Calculated properties

When a neutral Mn-site vacancy in HfMn<sub>4</sub>Al (F-43m) (24-atom simulation cell) is calculated with DFT-PBEsol (remark: doubtful), the total spin moment m<sub>s</sub> of the cell is 0.084 μB and the highest spin magnetic moment among all atomic sites is 0.020 μB.

When a neutral Zr-on-Ti antisite (site 1 of 4) in ZrTi<sub>4</sub>NbN<sub>6</sub> (P3m1) (48-atom simulation cell) is calculated with r2SCAN+D3(BJ) (remark: doubtful: the cells may differ in a second way, such as a distortion that only some of them made, so their differences needn't come from the stated change), the electronic density of states near the Fermi level (within about 0.4 eV) is 0.382 states/eV per atom.

When a Ge atom occupying an In lattice site in Mg<sub>3</sub>In (P6<sub>3</sub>/mmc) (site fraction 1/12) is calculated with OFR2 (remark: doubtful: it includes the strain energy of another functional's geometry), the energy of substitution is 0.16 eV.

We ran r2SCAN+SOC on a neutral Pd-on-Sn antisite in CaPd<sub>2</sub>Sn (Pmmn) (32-atom simulation cell, with respect to the elemental phases) (remark: doubtful: it includes the strain energy of another functional's geometry) and found that its E<sub>f</sub> is 1.22 eV.

When the (10-11) TaCo<sub>6</sub>Si<sub>6</sub> surface (P6/mmm) (10.9-Å-thick slab) is calculated with DFT-PBEsol, the work function Φ is 5.05 eV.

We ran DFT-r2SCAN on an Ag atom occupying a Mg lattice site in MgZrRh (P4/nmm) (site fraction 1/18) and found that its energy of substitution is 0.52 eV.

We ran DFT-r2SCAN on the (010) Mg<sub>2</sub>CdTe<sub>3</sub> surface (Cc) (13.7-Å-thick slab) and found that its surface energy γ is 0.33 J/m^2.

We ran DFT-r2SCAN on Mg<sub>8</sub>S<sub>3</sub>O<sub>2</sub>SeTe<sub>2</sub> (Pmm2) and found that its mass density is 3.100 g cm⁻³, its average nearest-neighbor distance is 2.279 Å, its lattice parameter along the a axis is 4.025 Å, its lattice constant b is 8.124 Å, its lattice constant c is 10.76 Å and its average Mg nearest-neighbor distance is 2.177 Å.

When a Hf atom occupying a Ti lattice site in Ti<sub>2</sub>Mo<sub>3</sub>Si<sub>3</sub> (C2/c) (site fraction 1/8) is calculated with DFT-HSE06 (remark: doubtful: it includes the strain energy of another functional's geometry), the energy of substitution is 0.36 eV.

We ran DFT-r2SCAN on the (010) Rb<sub>2</sub>H<sub>2</sub>Te surface (C2/c) (11.8-Å-thick slab) and found that its surface energy γ is 0.20 J/m^2.

When the (110) Au<sub>8</sub>Zn<sub>2</sub>Sn surface (C2/m) (7.7-Å-thick slab) is calculated with DFT-HSE06, the electronic density of states near the Fermi level (within about 0.2 eV) is 0.254 states/eV per atom.

We ran PET-OMat-S (machine-learned potential) on Pb<sub>3</sub>GeSe<sub>6</sub> (Pm) (remark: doubtful: it includes the strain energy of another functional's geometry) and found that its energy relative to the composition-weighted average of Ge<sub>2</sub>Se<sub>3</sub> and Pb<sub>2</sub>Se<sub>3</sub> in their R-3m forms is 33.28 meV/atom.

When Pb substituting for Ga in Ga4As3Sb (I-42m) (1 in 20) is calculated with DFT-PBEsol, the energy of substitution is 1.54 eV.

We ran DFT-PBEsol on a neutral Ga-on-Sb antisite in Ba<sub>6</sub>GaSb<sub>2</sub> (P31m) (27-atom simulation cell) and found that its electronic density of states near the Fermi level (within about 0.4 eV) is 0.855 states/eV per atom.

We ran evGW0@PBEsol on a neutral As-on-P antisite in B2PAs (Cm) (under +1.2% of biaxial strain in the (10-10) plane ({211} on the underlying cubic axes), 36-atom cell) and found that its theoretical max. energy gap near E<sub>F</sub> is 1.403 eV and its theoretical E<sub>LUMO</sub> − E<sub>HOMO</sub> is 1.403 eV.

We ran DFT-r2SCAN on CsRbOsO<sub>4</sub> (I-4) and found that its cell volume per atom is 26.9 Å3/atom.

We ran HSE06+D3(BJ) on an atomically thin sheet of SbAt<sub>3</sub> (R-3) (N = 2 layers) and found that its electron effective mass is 0.23 m₀.

When the (001) Fe<sub>4</sub>Pd<sub>4</sub>Ni surface (I4/mmm) (3.6-Å-thick slab) is calculated with DFT-PBEsol (remark: doubtful), the electronic density of states near the Fermi level (within about 0.2 eV) is 1.072 states/eV per atom and the spin polarization near the Fermi level is -61.03 %.

We ran r2SCAN+D3(BJ) on a Hf atom occupying a Nb lattice site in A15 Nb<sub>3</sub>Si (site fraction 1/24) and found that its energy of substitution is 0.39 eV.

We ran DFT-r2SCAN on a neutral Ti-site vacancy in C49 TiSi<sub>2</sub> (Cmcm) (30-atom simulation cell) and found that its electronic density of states near the Fermi level (within about 0.4 eV) is 0.265 states/eV per atom.

We ran r2SCAN+D3(BJ)-ATM on the (110) ZnAl<sub>3</sub> surface (P4/mmm) (6.0-Å-thick slab) and found that its theoretical electronic band gap is 0.00 eV.

When Zr<sub>3</sub>Ir<sub>2</sub>PdAl<sub>3</sub> (P-62m) is calculated with WC, the electronic density of states near the Fermi level (within about 0.4 eV) is 0.447 states/eV per atom.

We ran DFT-r2SCAN on Y<sub>4</sub>BSe<sub>2</sub>S (Cmmm) and found that its formation energy is -1.74 eV atom⁻¹.

When a neutral Sr interstitial in SrCaTi2N4 (P4mm) (32-atom cell) is calculated with DFT-HSE06, the theoretical max. energy gap near E<sub>F</sub> is 1.541 eV and the theoretical E<sub>LUMO</sub> − E<sub>HOMO</sub> is 0.000 eV.

When the (100) surface of Ba7GaBi2O2 (I4/mmm) (7.9 Å film) is calculated with SevenNet-0 (machine-learned potential), the surface energy γ is 0.29 J/m^2.

When a neutral Ir interstitial in Mg4La2IrCu (Amm2) (24-atom cell) is calculated with DFT-PBEsol, the electronic density of states near the Fermi level (within about 0.4 eV) is 0.558 states/eV per atom.

When chalcopyrite AgInSe<sub>2</sub> is calculated with DFT-r2SCAN, the cell volume per atom is 28.1 Å3/atom. In experiments on it, the volume is 27.27 Å³/atom (diffraction).

We ran MS-PBEl on Ag substituting for Pt in Pt2Cu5Ge (Pbam) (1 in 8) (remark: doubtful: it includes the strain energy of another functional's geometry) and found that its energy of substitution is 1.23 eV.

When Ba4La4SbAs3 (Amm2) is calculated with DFT-r2SCAN, the electronic density of states near the Fermi level (within about 0.4 eV) is 0.898 states/eV per atom, the Hill-averaged shear modulus G<sub>H</sub> is 17.42 GPa, the E<sub>VRH</sub> is 45.23 GPa, the energy relative to the composition-weighted average of BaLaSb and BaLaAs in their I4/mmm forms is 7.437 meV/atom, the Poisson's ratio (Voigt–Reuss–Hill average) is 0.298 and the polycrystalline longitudinal sound velocity is 3.245 km s⁻¹.

We ran LDA (VWN) on YZnGa<sub>2</sub> (P4/mmm) and found that its electronic density of states near the Fermi level (within about 0.4 eV) is 0.366 states/eV per atom.

When a Sb atom occupying a Mg lattice site (site 1 of 2) in ordered Mg<sub>0.25</sub>Cd<sub>0.75</sub>S<sub>0.375</sub>Se<sub>0.625</sub> (Cm) (site fraction 1/4) is calculated with DFT-PBEsol (remark: doubtful), the total spin moment m<sub>s</sub> of the cell is 0.222 μB and the highest spin magnetic moment among all atomic sites is 0.068 μB.

When a Zr atom occupying a vanadium lattice site in V<sub>2</sub>Ru<sub>3</sub> (I4/mmm) (site fraction 1/10) is calculated with DFT-PBEsol, the electronic density of states near the Fermi level (within about 0.4 eV) is 0.904 states/eV per atom.